Computed values

CaMg2S3 (Immm)
functional: vdW-DF
E_f: -1.92 eV atom⁻¹

BaAg2As4 (Fddd)
functional: HSE06
V/N: 25.5 Å3/atom

NaBaLaWO6 (F-43m)
functional: MACE-MPA-0 (machine-learned potential)
V/N: 16.1 Å3/atom

LaYCo (Immm)
functional: HSE06
calculated band-gap energy: 0.00 eV

Co5Pt (Cmmm)
functional: PBEsol
longitudinal wave speed c_L in a polycrystal: 5.768 km/s
S-wave velocity of the polycrystalline material: 3.115 km/s
θ_D from elastic constants: 461.3 K

KIrSe2 (P-3m1)
functional: GAM
remark: without LO-TO splitting
ω_max(Γ): 192 cm-1

InAl3P3Sb (P3m1)
functional: r²SCANh
calculated band-gap energy: 1.18 eV

CdZn3O4 (P-4m2), -0.5% uniaxial strain along [001]
functional: HSE06
wavenumber of the lowest-lying optical phonon at the Brillouin zone centre (negative if imaginary): 72.84 cm-1

CaZrBi2 (R-3m)
functional: r²SCAN+SOC
remark: doubtful: it includes the strain energy of another functional's geometry
E_f: -0.71 eV atom⁻¹

TaTi3Ge2 (I4mm)
functional: PBEsol
C33: 318.2 GPa
C44: 73.83 GPa
Poisson's ratio (Hill): 0.319
longitudinal wave speed c_L in a polycrystal: 5.436 km/s
S-wave velocity of the polycrystalline material: 2.802 km/s
θ_D from elastic constants: 372.3 K

PdNiGe (P4/nmm), +0.5% uniaxial strain along [110]
functional: r²SCAN
V/N: 13.5 Å3/atom

MnRuZn4 (P4/mmm)
functional: HSE06
remark: doubtful: the cell isn't fully relaxed
V/N: 14.6 Å3/atom

Mn2AlPb (I4mm)
functional: PBEsol
C13: 73.57 GPa
C33: 202.7 GPa
C44: 52.10 GPa
Poisson's ratio (Hill): 0.268
longitudinal wave speed c_L in a polycrystal: 4.875 km/s
S-wave velocity of the polycrystalline material: 2.744 km/s

NaN3 (I4/mcm)
functional: optPBE-vdW
m_h* (harmonic average over directions): 1.598 m_0
G_Hill: 17.59 GPa
Young's modulus (Voigt–Reuss–Hill average): 45.03 GPa
C11: 62.63 GPa
C12: 49.44 GPa

Ta2O5 (Cmmm), +3% shear strain between [001] and [100]
functional: r²SCAN+D3(BJ)
calculated direct gap E_g,dir: 3.260 eV
observed: unstrained Ta2O5 (Amm2): band gap 4.0 eV (powder, diffuse reflectance)

Fe2NiZnC (P4/mmm)
functional: PBEsol
net spin moment: 0.54 μ_B/atom

BaMg2Sb2 (I4/mmm)
functional: optB88-vdW
V/N: 31.2 Å3/atom
observed: BaMg2Sb2 (P-3m1): volume 31.92 Å³/atom (diffraction)

CaY3 (P-6m2)
functional: AM05
density of electronic states g(E) within roughly 0.2 eV on either side of the Fermi level: 1.865 states/eV per atom
average band velocity magnitude at E_F: 1.515 10⁵ m/s

K5AgO2S (P4/mmm)
functional: PBEsol
wavenumber of the lowest-lying optical phonon at the Brillouin zone centre (negative if imaginary): 52.08 cm-1

TaW2Nb (F-43m)
functional: LDA
E_f: -0.08 eV atom⁻¹

YScCuAg (F-43m)
functional: PET-OMat-S (machine-learned potential)
wavenumber of the lowest-lying optical phonon at the Brillouin zone centre (negative if imaginary): 65.85 cm-1

Ti4Mo (C2/m)
functional: HSE06
remark: doubtful: it includes the strain energy of another functional's geometry
E_f: -0.01 eV atom⁻¹

CaLaIr (I4mm)
functional: PBEsol
G_Hill: 18.17 GPa
Young's modulus (Voigt–Reuss–Hill average): 47.43 GPa
C11: 92.51 GPa
C12: 30.92 GPa
C13: 21.49 GPa
C33: 50.56 GPa

Ag2ZnSnS4 (I-42m)
functional: PBEsol
wavenumber of the lowest-lying optical phonon at the Brillouin zone centre (negative if imaginary): 44.37 cm-1

GaVO4 (F-43m), on the lattice of AlVO4
functional: PBEsol+U
remark: without LO-TO splitting
ω_max(Γ): 1094 cm-1

Na3In2GaO6 (P-31m), -1% uniaxial strain along [0001]
functional: r²SCAN
V/N: 11.8 Å3/atom

SrInClBr2 (P21/m)
functional: PBEsol
static relative permittivity: 12.0

Sc2CoIn (Cmmm)
functional: LDA
net spin moment: 0.10 μ_B/atom

TiNi2Al9 (P-1)
functional: HSE06
density of electronic states g(E) within roughly 0.4 eV on either side of the Fermi level: 0.351 states/eV per atom
Γ-point frequency of the computational cell's topmost phonon branch: 390.5 cm-1

FeSi2 (Fmmm)
functional: vdW-DF-cx
density of electronic states g(E) within roughly 0.4 eV on either side of the Fermi level: 0.462 states/eV per atom
maximum local spin moment: 0.988 μB

TeO3 (P6322)
functional: RPA@r²SCAN
energy per atom referenced to the R-3c structure: 58.01 meV/atom

RuRhGa2 (Fm-3m)
functional: r²SCAN
remark: doubtful
average band velocity magnitude at E_F: 8.596 10⁵ m/s